TbScO3 (Pnma) / AM05 / V/N 12.2 Å^3/atom [measured: volume 12.39 Å³/atom (diffraction)]
hexagonal RbSc(SeO$_{3}$)$_{2}$ (P6$_{3}$mc, no. 186) / PBE0 / V/N 17.3 Å^3/atom [measured: volume 16.57 Å³/atom (298 K, diffraction)]
chalcopyrite CuGaSe$_{2}$ / RPBE / V/N 23.5 Å^3/atom [measured: volume 21.76 Å³/atom (293 K, diffraction)]
rock salt NaBr / vdW-DF2 / V/N 27.6 Å^3/atom [measured: volume 26.65 Å³/atom (305 K, diffraction)]
rock salt CrN / r2SCAN0 / V/N 8.9 Å^3/atom [measured: volume 8.92 Å³/atom (diffraction)]
tetragonal La$_{3}$Si$_{2}$ (P4/mbm, no. 127) / rVV10 / V/N 28.5 Å^3/atom
orthorhombic CsVO$_{3}$ (Pbcm, no. 57) / BLYP (remark: it relaxed far from the starting structure) / V/N 25.0 Å^3/atom [measured: volume 19.11 Å³/atom (diffraction)]
monoclinic Na$_{2}$IrO$_{3}$ (C2/m, no. 12) / BEEF-vdW / V/N 11.8 Å^3/atom
HgCdSBr (Cmmm) / GGA-PBE / V/N 29.5 Å^3/atom
cubic HoRh (Pm$\bar{3}$m, no. 221) / vdW-DF-cx / V/N 19.0 Å^3/atom [measured: volume 19.44 Å³/atom (diffraction)]
half-Heusler LiCdP (F-43m) / B3LYP / V/N 19.6 Å^3/atom
tetragonal SeO$_{2}$ (P4$_{2}$/mbc, no. 135) / PBE0 / V/N 15.6 Å^3/atom [measured: volume 14.65 Å³/atom (173 K, diffraction)]